{"formula": "AlAs₄Ga₄Sb", "sg": "I4̄m2, #119", "xc": "DFT (PBEsol)", "volume [Å³/atom]": 23.8}
{"formula": "MgO₆SrTi₂", "sg": "I4mm, #107", "xc": "DFT (PBE)", "volume [Å³/atom]": 13.5}
{"formula": "platinum silicide", "sg": "Pmmn, #59", "xc": "DFT (r2SCAN)", "volume [Å³/atom]": 14.5, "observed": "PtSi (Pnma): volume 14.79 Å³/atom (diffraction)"}
{"formula": "palmierite-type strontium orthovanadate", "case": "-1.2% [0001] uniaxial strain", "xc": "DFT (r2SCAN)", "volume [Å³/atom]": 14.0, "observed": "unstrained Sr3V2O8 (R-3m): volume 14.10 Å³/atom (diffraction)"}
{"formula": "AlLaO₆SnTi", "sg": "F4̄3m, #216", "case": "-3.6% [001] uniaxial strain", "xc": "TPSS", "volume [Å³/atom]": 11.3}
{"formula": "HgO₂Pt", "sg": "P2₁/c, #14", "case": "-1% [010] uniaxial strain", "xc": "DFT (PBEsol)", "volume [Å³/atom]": 14.8}
{"formula": "MgZn3O4", "sg": "I-42m", "case": "-1.5% biaxial strain in the (100) plane", "xc": "DFT (r2SCAN)", "volume [Å³/atom]": 11.7}
{"formula": "RuPt2Ni", "sg": "P4/mmm", "xc": "DFT (PBEsol)", "volume [Å³/atom]": 13.5}
{"formula": "Ta3WMo2", "sg": "Amm2", "case": "-1.5% uniaxial strain along [010]", "xc": "PET-OMat-S (machine-learned potential)", "volume [Å³/atom]": 16.9}
{"formula": "bcc niobium", "xc": "optB86b-vdW", "volume [Å³/atom]": 18.0, "observed": "volume 18.56 Å³/atom (diffraction)"}
{"formula": "Cl₃CsPd", "sg": "P6₃/mmc, #194", "xc": "PET-OMat-S (machine-learned potential)", "volume [Å³/atom]": 30.1}
{"formula": "Cd₃MgSe₇Zn₃", "sg": "R3m, #160", "xc": "PET-OMAD-S (machine-learned potential)", "volume [Å³/atom]": 25.3}
{"formula": "manganese telluride", "sg": "Fm3̄m, #225", "xc": "DFT (PBEsol)", "remark": "not the ground state", "volume [Å³/atom]": 21.7, "observed": "MnTe (P63/mmc): volume 25.70 Å³/atom (300 K, diffraction)"}
{"formula": "Ba₂I₂O", "sg": "Cmmm, #65", "xc": "WC", "volume [Å³/atom]": 33.7}
{"formula": "gray antimony (Sb)", "xc": "DFT (r2SCAN)", "volume [Å³/atom]": 31.3, "observed": "volume 29.96 Å³/atom (4 K, diffraction)"}
{"formula": "B1 zinc oxide", "xc": "SevenNet-l3i5 (machine-learned potential)", "volume [Å³/atom]": 10.2, "observed": "ZnO (P63mc): volume 11.90 Å³/atom (293 K, diffraction)"}
{"formula": "zinc blende aluminum arsenide", "sg": "F4̄3m, #216", "case": "(001) biaxial strain, ε = -1%", "xc": "DFT (PBE)", "volume [Å³/atom]": 23.3, "observed": "unstrained AlAs (F-43m): volume 22.67 Å³/atom (diffraction)"}
{"formula": "Au₄In₇Sb", "sg": "Amm2, #38", "case": "+3% [010] uniaxial strain", "xc": "PET-OMAD-S (machine-learned potential)", "volume [Å³/atom]": 23.7}
{"formula": "AlB₂Cr₂ MAB phase", "case": "(100) biaxial strain, ε = +1%", "xc": "DFT (r2SCAN)", "volume [Å³/atom]": 9.5}
{"formula": "Ir2Pd2GeSi", "sg": "P3m1", "xc": "MACE-MPA-0 (machine-learned potential)", "volume [Å³/atom]": 15.2}
{"formula": "Ge₃Si₅", "sg": "Cmm2, #35", "case": "at 6 GPa", "xc": "optB88-vdW", "volume [Å³/atom]": 20.2}
{"formula": "MgO₅Zr₂", "sg": "Cmcm, #63", "case": "(001) biaxial strain, ε = -0.75%", "xc": "DFT (PBEsol)", "volume [Å³/atom]": 13.2}
{"formula": "GaInSb₂", "sg": "P3m1, #156", "case": "+2% [11̄00] uniaxial strain", "xc": "DFT (PBE)", "volume [Å³/atom]": 33.6}
{"formula": "CuC₅N₃H₄S", "sg": "P2₁, #4", "case": "(001) biaxial strain, ε = +1%", "xc": "PBE+D3(BJ)", "volume [Å³/atom]": 11.5, "observed": "unstrained CuC5N3H4S (P21): volume 12.08 Å³/atom (293 K, diffraction)"}